Calculated properties

At the r2SCAN level, TiMnFe<sub>4</sub>Si<sub>2</sub> (titanium manganese iron silicide) (P4/mmm) shows a largest atomic magnetic moment of 2.79 μ_B, a saturation magnetisation μ_0M_s of 0.00 T, a spin polarization ratio at the Fermi energy (absolute value) of 0.0 % and an energy of the lowest non-ferromagnetic order relative to the ferromagnetic state of -10.8 meV per magnetic atom. According to HSE06, Ra2MnO4 (Fmm2) has a decrease in HSE06 E<sub>g</sub> on switching to the FM configuration of 1.09 eV and a HSE06 band gap in the ferromagnetic state of 1.07 eV. At the PBEsol level, Tb<sub>3</sub>HO<sub>4</sub> (P-6m2) (remark: 4f levels left out) shows a calculated energy band gap of 3.31 eV. At the r²SCAN+U level, HgMnO3 (Pnma) shows a ρ of 9.40 g/cc and a decomposition energy ΔE<sub>d</sub> (compound minus competing phases) of 138 meV per atom. Experimentally, GeS2 (I-42d) has a volume of 22.88 Å³/atom (diffraction). At the optB86b-vdW level, 1T-germanium disulfide shows a volume per atom of 19.8 Å³/atom. According to r²SCAN+rVV10, Na<sub>3</sub>Ag<sub>3</sub>W<sub>2</sub>O<sub>6</sub>F<sub>6</sub> (R-3) has a ρ of 6.11 g/cc, a decomposition energy ΔE<sub>d</sub> (compound minus competing phases) of -22 meV per atom and a cohesive energy of 4.83 eV/atom. According to HSE06, SrCaMnSb<sub>2</sub> (strontium calcium manganese antimonide) (Cc) has a largest atomic magnetic moment of 4.35 μ_B, a saturation magnetisation μ_0M_s of 0.00 T and an energy of the lowest non-ferromagnetic order relative to the ferromagnetic state of -45 meV per magnetic atom. As measured, CrO2 (P42/mnm) has a formation enthalpy of -598 kJ/mol, or -2.07 eV/atom (298 K). According to r²SCANh, chromium dioxide (C2/m) has a formation enthalpy of -2.08 eV/atom. When SnP2S6 (R3) is measured, the electronic permittivity is 6.645 (single crystal, in the basal plane, constant term A). At the r2SCAN level, SnP2S6 (R3) shows a clamped-ion permittivity ε<sub>∞</sub> computed with the r2SCAN functional of 6.22. According to r²SCAN+rVV10, U<sub>2</sub>Cu<sub>2</sub>As<sub>3</sub>O (P4/nmm) has a formation enthalpy of -1.24 eV/atom. In experiments on LuSe (Fm-3m), the volume is 21.67 Å³/atom (diffraction). According to PBE, rock-salt lutetium monoselenide has a volume per atom of 22.4 Å³/atom. According to r2SCAN, Ca<sub>2</sub>AuH<sub>3</sub> (calcium gold hydride) (P-3m1) has a formation enthalpy of -0.56 eV/atom. At the an optimally tuned hybrid (PBE-based, with a spin-orbit correction) level, Ruddlesden–Popper Cs<sub>2</sub>SnI<sub>2</sub>Cl<sub>2</sub> shows an offset of the lowest direct gap above the band gap, calculated with the optimally tuned hybrid of 0.00 eV. According to HSE06 with spin-orbit coupling, rock-salt lead selenide (Fm-3m) has a minimum direct gap minus fundamental gap from HSE06 with spin-orbit coupling of 0.00 eV and a HSE06 band gap reduction due to spin-orbit coupling of 0.57 eV. At the PBE level, LiV<sub>2</sub>B<sub>6</sub> (lithium vanadium boride) (P6/mmm) shows a ρ of 4.08 g/cc, a cohesive energy of 6.10 eV/atom and a density of states at the Fermi energy of 0.31 per eV per atom. According to r²SCAN+rVV10, Pt<sub>2</sub>SeCl<sub>2</sub> (Imm2) has a volume per atom of 22.1 Å³/atom.